DFT results

Q: What does DFT (PBE) give for Al2LaO6Y (R32, no. 155) ((0001) in-plane biaxial strain of +2%)?
A: The strain component in the direction normal to (0001) is -0.905 %.

As measured, unstrained GaAs (F-43m) has a volume of 22.59 Å³/atom (diffraction).
Q: What does GFN1-xTB (tight binding) give for SC16 gallium arsenide (Pa-3, no. 205) ((111) in-plane biaxial strain of -3%)?
A: The cell volume per atom is 21 Å3/atom.

Experimentally, AlN (F-43m) has a highest zone-centre phonon of 646 cm⁻¹ (film, infrared spectroscopic ellipsometry).
Task: estimate the DFT (r2SCAN) result for wurtzite AlN (P63mc) (-0.75% biaxial strain in the (0001) plane) (remark: without LO-TO splitting).
Answer: ω_max(Γ) 746 cm^-1

Q: What does MACE-MPA-0 (machine-learned potential) give for ordered Zr0.5Ti0.5N (P-6m2, no. 187)?
A: The formation energy per atom is -1.4 eV/atom.

Task: estimate the MACE-MPA-0 (machine-learned potential) result for HgMn4O8 (C2/m, no. 12) (remark: doubtful; without LO-TO splitting).
Answer: ω_max(Γ) 518 cm^-1

Q: What does WC give for CoFeNi2 (F-43m, no. 216)?
A: The electronic density of states near the Fermi level (within about 0.2 eV) is 1.145 states/eV per atom, the Fermi velocity averaged over the Fermi surface is 2.171 10⁵ m/s, the spin polarization P close to the Fermi level is -69.35 % and the maximum atom-resolved spin moment is 2.709 μ_B.

Q: What does PBE+D3(BJ) give for S3SnZn (P3m1, no. 156) (initial space group Cm)?
A: The volumetric mass density is 4.190 g cm⁻³, the mean distance to the closest neighbouring atom is 2.446 Å, the a-axis lattice constant is 3.767 Å, the c is 9.037 Å and the closest interatomic contact involving tin is 2.602 Å.

Measurements on HfO2 (P21/c) find a band gap of 5.8 eV (monoclinic).
Task: estimate the GW (G₀W₀@PBE) result for baddeleyite-type hafnium oxide.
Answer: theoretical electronic band gap 5.6 eV

Task: estimate the DFT (PBE) result for ScH2 (scandium dihydride) (Fm-3m, no. 225) (with the lattice vectors of TiH2).
Answer: electronic density of states near the Fermi level (within about 0.2 eV) 0.194 states/eV per atom, Fermi velocity averaged over the Fermi surface 6.384 10⁵ m/s, Drude plasma energy ħω_p averaged over directions 5.436 eV and ρ_0λ averaged over transport directions 10.83 10⁻¹⁶ Ω m²

Q: What does PET-OMAD-S (machine-learned potential) give for Ag3In3Sn2 (Pmm2, no. 25) (remark: without LO-TO splitting)?
A: The ω_max(Γ) is 150 cm^-1.

Task: estimate the DFT (PBEsol) result for MoP2Zr (Imm2, no. 44).
Answer: largest P–ligand distance in the first coordination shell 2.616 Å

Q: What does DFT (PBE) give for NbW (I41/amd) (-3% biaxial strain in the (110) plane)?
A: The cell volume per atom is 16 Å3/atom.

Q: What does PBE+U give for CoGdNi8Si2 (I4_1/amd, no. 141)?
A: The maximum atom-resolved spin moment is 6.910 μ_B.

Task: estimate the LAK result for AuSb4 (Ccce) (remark: doubtful: it includes the strain energy of another functional's geometry).
Answer: formation energy per atom 0.2 eV/atom

Task: estimate the DFT-LDA result for Bi2CdTi (R-3m, no. 166).
Answer: electronic density of states near the Fermi level (within about 0.2 eV) 0.733 states/eV per atom and Fermi velocity averaged over the Fermi surface 4.863 10⁵ m/s

Q: What does DFT (PBE) give for ordered Ba0.5Sr0.5RuO3 (Amm2, no. 38)?
A: The formation energy per atom is -1.7 eV/atom.

Q: What does PBE+D3(BJ) give for Al3As2P (P3m1, no. 156)?
A: The cell volume per atom is 22 Å3/atom.

Q: What does DFT (PBEsol) give for ScGaO3 (R32)?
A: The cell volume per atom is 11 Å3/atom.

Q: What does DFT (PBE) give for N8Sn3Ti3 (P-6, no. 174)?
A: The formation energy per atom is -0.5 eV/atom.

Task: estimate the DFT-LDA result for ordered Hf0.5Zr0.5O2 (R-3m, no. 166).
Answer: theoretical lowest direct bandgap 3.540 eV

When MoN (P63mc) is measured, the volume is 10.01 Å³/atom (diffraction).
Task: estimate the optB88-vdW result for δ1-molybdenum mononitride.
Answer: cell volume per atom 10 Å3/atom

Q: What does WC give for Hg2Se2SnTe (P3m1, no. 156) (pressure: 1.5 GPa)?
A: The cell volume per atom is 25 Å3/atom.

Task: estimate the AM05 result for BiHgLi2 (F-43m, no. 216).
Answer: cell volume per atom 22 Å3/atom

Experiment gives MoC (P-6m2) a formation enthalpy of -8.4 kJ/mol (simple hexagonal, 298 K).
Q: What does DFT-LDA give for γ-molybdenum monocarbide (P-6m2, no. 187)?
A: The formation energy per atom is -0.2 eV/atom.

Task: estimate the hybrid DFT (HSE06) result for GePb3S4 (P4/mmm, no. 123).
Answer: theoretical electronic band gap 0.7 eV

Q: What does PBE+D3(BJ) give for rock-salt tin arsenide (Fm-3m, no. 225) (pressure: 1 GPa)?
A: The electronic density of states near the Fermi level (within about 0.2 eV) is 0.308 states/eV per atom and the Fermi velocity averaged over the Fermi surface is 15.14 10⁵ m/s.

In the lab, CdSe0.4Te0.6 (alloy) shows a band gap of 1.32 eV (minimum of gap versus composition).
Q: What does PBE0 give for ordered CdSe0.4Te0.6 (R3m, no. 160)?
A: The theoretical electronic band gap is 1.6 eV.

Task: estimate the hybrid DFT (HSE06) result for zinc-blende SiGe (F-43m) (+2.4% biaxial strain in the (110) plane, other dimensions held).
Answer: theoretical lowest direct bandgap 1.494 eV

Q: What does CHGNet 0.3.0 (machine-learned potential) give for TiCoGa5 (P4/mmm) (at 6 GPa)?
A: The cell volume per atom is 15 Å3/atom.

Q: What does DFT (PBE) give for Al2AsGaSb2 (P3m1, no. 156) (biaxially strained by +2% in the (11-20) plane, cell otherwise fixed)?
A: The theoretical electronic band gap is 0.0 eV.

Q: What does DFT-LDA give for ordered LiNb0.5Ta0.5O3 (R3, no. 146) (with the lattice vectors of Li2NbBiO6) (remark: doubtful)?
A: The conduction-band effective mass is 2.68 m_e.

Task: estimate the MACE-MPA-0 (machine-learned potential) result for Co2IN (P3m1, no. 156).
Answer: min. optical phonon freq. at Γ (imag. as negative) 59.64 cm^-1